{"compound": "InGaAl4As6", "space_group": "C222, orthorhombic", "system": "biaxially strained by -1.2% in the (001) plane", "method": "r2SCAN", "calculated VBM–CBM gap [eV]": 1.69}
{"compound": "ordered MgS0.5Se0.5", "space_group": "P3m1, trigonal", "system": "uniaxially strained by +2% along [0001]", "method": "PBEsol", "lattice constant a [Å]": 4.094, "c-axis length [Å]": 6.738, "density [g cm⁻³]": 2.711, "average distance from each atom to its closest neighbor [Å]": 2.486, "smallest first-neighbour distance of sulfur [Å]": 2.461, "maximum distance from S to its first-shell neighbors [Å]": 2.479}
{"compound": "coesite (SiO2)", "space_group": "C2/c, monoclinic", "system": "under biaxial strain of -4.5% in the (001) plane, other dimensions fixed", "method": "PBEsol", "lowest optical phonon frequency at Γ (imaginary shown as negative) [1/cm]": 76.98}
{"compound": "MoSSe", "system": "freestanding sheet, both in-plane lattice constants changed by +3%", "method": "PBEsol", "remark": "doubtful", "electron affinity (EA) [eV]": 4.23}
{"compound": "BaFe2ZrO6", "space_group": "R3, rhombohedral", "method": "PBE", "remark": "doubtful: it includes the strain energy of another functional's geometry", "E_f [eV/atom]": -2.16}
{"compound": "Si4C", "space_group": "Cm, monoclinic", "system": "biaxially strained by -0.5% in the (0001) plane", "method": "r2SCAN", "mean density of states in a window of roughly ±0.2 eV centred on E_F [states/eV per atom]": 0.093}
{"compound": "natrite (Na2CO3)", "system": "biaxially strained by -1.5% in the (001) plane", "method": "PBE", "lowest optical phonon frequency at Γ (imaginary shown as negative) [1/cm]": -80.20, "mean electronic dielectric constant ε_∞": 2.330, "n_avg (long-wavelength limit, mean over directions)": 1.526, "experimental value": "unstrained Na2CO3 (C2/m): refractive index 1.535 (powder)"}
{"compound": "PbSnHfZrO6", "space_group": "F-43m, cubic", "system": "using the PbSnHfTiO6 cell parameters", "method": "PBEsol", "calculated direct band gap [eV]": 1.925}
{"compound": "Hf2Si4C5", "space_group": "R-3m", "method": "rVV10", "density [g cm⁻³]": 6.677, "average distance from each atom to its closest neighbor [Å]": 2.002, "lattice constant a [Å]": 3.140, "c-axis length [Å]": 46.27, "mean distance between the hafnium site and the 3 closest atoms [Å]": 2.231}
{"compound": "MgCd4Te5", "space_group": "Imm2", "method": "MACE-MPA-0 (machine-learned potential)", "Voigt–Reuss–Hill shear modulus [GPa]": 11.89, "Young's modulus E in the Hill approximation [GPa]": 31.82}
{"compound": "CdSnCl6", "system": "freestanding sheet", "method": "PBE", "valence band maximum below the vacuum level [eV]": 7.98}
{"compound": "Lu3Sc5Te", "space_group": "P-62m", "method": "r2SCAN", "mean density of states in a window of roughly ±0.2 eV centred on E_F [states/eV per atom]": 0.952}
{"compound": "ordered Al0.75Ga0.25N", "space_group": "P3m1, trigonal", "method": "PBE", "calculated VBM–CBM gap [eV]": 3.17, "experimental value": "Al0.75Ga0.25N (alloy, P63mc): band gap 5.2 eV (film, doped, 295 K, photoluminescence)"}
{"compound": "willemite-II Si3N4", "system": "uniaxially strained by +2.4% along [111]", "method": "GLLB-SC", "remark": "doubtful", "effective mass of electrons [m0]": 0.37, "experimental value": "Si3N4 (amorphous): electron mass 0.5 m_e (film, approximate value)"}
{"compound": "LiBiSCl2", "space_group": "Cmcm", "method": "SevenNet-l3i5+D3(BJ) (machine-learned potential)", "Voigt–Reuss–Hill shear modulus [GPa]": 17.22, "Young's modulus E in the Hill approximation [GPa]": 43.91, "Poisson's ratio from the Hill-averaged bulk and shear moduli": 0.275, "longitudinal wave speed c_L in a polycrystal [km s⁻¹]": 3.341, "polycrystalline shear wave velocity [km s⁻¹]": 1.861, "Debye temperature from elastic constants [K]": 222.6}
{"compound": "MnFePt6", "space_group": "P4/mmm, tetragonal", "method": "r2SCAN", "net magnetic moment μ [Bohr magnetons per atom]": 1.25}
{"compound": "ordered NbAs0.25P0.75", "space_group": "C2, monoclinic", "system": "biaxially strained by -0.8% in the (001) plane", "method": "SevenNet-0 (machine-learned potential)", "E(ε) − E(0) [meV atom⁻¹]": 1.789, "mean in-plane stress σ_∥ (positive = tensile) [GPa]": -2.176}
{"compound": "SbO2", "space_group": "P42/mnm, tetragonal", "method": "PBE+D3", "cell volume per atom [A^3/atom]": 13.8, "experimental value": "SbO2 (Pna21): volume 12.81 Å³/atom (diffraction)"}
{"compound": "Pb6OTe5", "space_group": "C2/m, monoclinic", "system": "biaxially strained by +2.4% in the (001) plane", "method": "PET-OMat-S (machine-learned potential)", "E(ε) − E(0) [meV atom⁻¹]": 4.107, "mean in-plane stress σ_∥ (positive = tensile) [GPa]": 0.756}
{"compound": "LaNi2Ge2", "space_group": "I4/mmm, tetragonal", "method": "PBEsol", "lattice constant a [Å]": 4.157, "c-axis length [Å]": 9.770, "density [g cm⁻³]": 7.901, "average distance from each atom to its closest neighbor [Å]": 2.533, "experimental value": "a = 4.187, c = 9.918 Å (CeAl2Ga2 type)"}
{"compound": "ordered Si0.5Ge2.5P4", "space_group": "Pm, monoclinic", "system": "external pressure of 1.5 GPa", "method": "r2SCAN", "calculated VBM–CBM gap [eV]": 0.00}
{"compound": "Si5C3", "space_group": "P-43m, cubic", "system": "external pressure of 2 GPa", "method": "PBE+D3(BJ)", "cell volume per atom [A^3/atom]": 12.3}
{"compound": "ordered Ge0.5Si0.5O2", "space_group": "I-4, tetragonal", "system": "biaxially strained by +1.5% in the (001) plane", "method": "r2SCAN", "E(ε) − E(0) [meV atom⁻¹]": 0.285, "mean in-plane stress σ_∥ (positive = tensile) [GPa]": 0.598}
{"compound": "SbAlNP", "space_group": "R3m, rhombohedral", "system": "using the GaAlNP cell parameters", "method": "PBEsol", "mean density of states in a window of roughly ±0.2 eV centred on E_F [states/eV per atom]": 0.397, "⟨v_F⟩ [10⁵ m/s]": 5.245}